KIO3 [R3c], Rb substituting for K, 1 in 6 | DD-RSH-CAM | theoretical max. energy gap near E_F: 5.598 eV | theoretical E_LUMO − E_HOMO: 5.598 eV; vs experiment: undoped KIO3 (P1): optical gap = 4.02 eV (single crystal, 298 K, optical absorption edge)
monoclinic Ge2N2O [Cm] | HSE06 | theoretical max. energy gap near E_F: 4.434 eV | theoretical E_LUMO − E_HOMO: 4.434 eV
InSbO3, mercury at the indium position (Hg_In) in a sheet, 1 out of 6 | HSE06 (remark: doubtful: a hybrid seldom loses a moment, so this one has probably kept a false state from its start) | theoretical max. energy gap near E_F: 3.933 eV | theoretical E_LUMO − E_HOMO: 0.000 eV | net μ_spin per cell: 0.000 μ_B | max. atomic spin moment m_s: 0.000 μ_B
scheelite calcium tungstate, tellurium at the calcium position (Te_Ca), 1 out of 8 | r2SCAN | theoretical max. energy gap near E_F: 2.600 eV | theoretical E_LUMO − E_HOMO: 0.978 eV
orthorhombic KNa4I5 [Immm] | HSE06 | theoretical max. energy gap near E_F: 4.578 eV | theoretical E_LUMO − E_HOMO: 4.578 eV
MgZn2Se3 [I-4m2], Cu substituting for Mg, 11.1% Cu | HSE06 | theoretical max. energy gap near E_F: 1.790 eV | net μ_spin per cell: 1 μ_B | max. atomic spin moment m_s: 0.407 μ_B
ZnIn2Se4 [P-42m], neutral Zn-on-In antisite, 28-atom cell | r2SCAN+D3(BJ)-ATM | theoretical max. energy gap near E_F: 1.395 eV | theoretical E_LUMO − E_HOMO: 0.000 eV; vs experiment: undoped ZnIn2Se4 (I-4): band gap = 1.82 eV
monoclinic Li3RuO4 [P2/c], chlorine at the oxygen position (Cl_O) (next to 5 Li and 1 Ru), 1 out of 16 | HSE06 | theoretical max. energy gap near E_F: 2.072 eV | theoretical E_LUMO − E_HOMO: 2.072 eV | net μ_spin per cell: 1 μ_B | max. atomic spin moment m_s: 1.736 μ_B
monoclinic YLuO3 [Cm] | HSE06 | theoretical max. energy gap near E_F: 5.687 eV | theoretical E_LUMO − E_HOMO: 5.687 eV
monoclinic MgTiTa2O8 [C2], neutral tantalum vacancy (V_Ta) (8-fold site), supercell size: 48 atoms | MN15 (remark: doubtful) | theoretical max. energy gap near E_F: 3.468 eV
monoclinic GeGa4Se7 [Pc], antimony at the selenium position (Sb_Se) (site 2 of 7), 1 out of 28 | r2SCANh | theoretical max. energy gap near E_F: 1.252 eV | theoretical E_LUMO − E_HOMO: 1.013 eV | net μ_spin per cell: 1 μ_B | max. atomic spin moment m_s: 0.281 μ_B
Cs2InCl5 [P4/mmm], Se substituting for Cl (6-fold site), 1 in 20 | r2SCAN+D3(BJ) | theoretical max. energy gap near E_F: 2.502 eV | theoretical E_LUMO − E_HOMO: 0.000 eV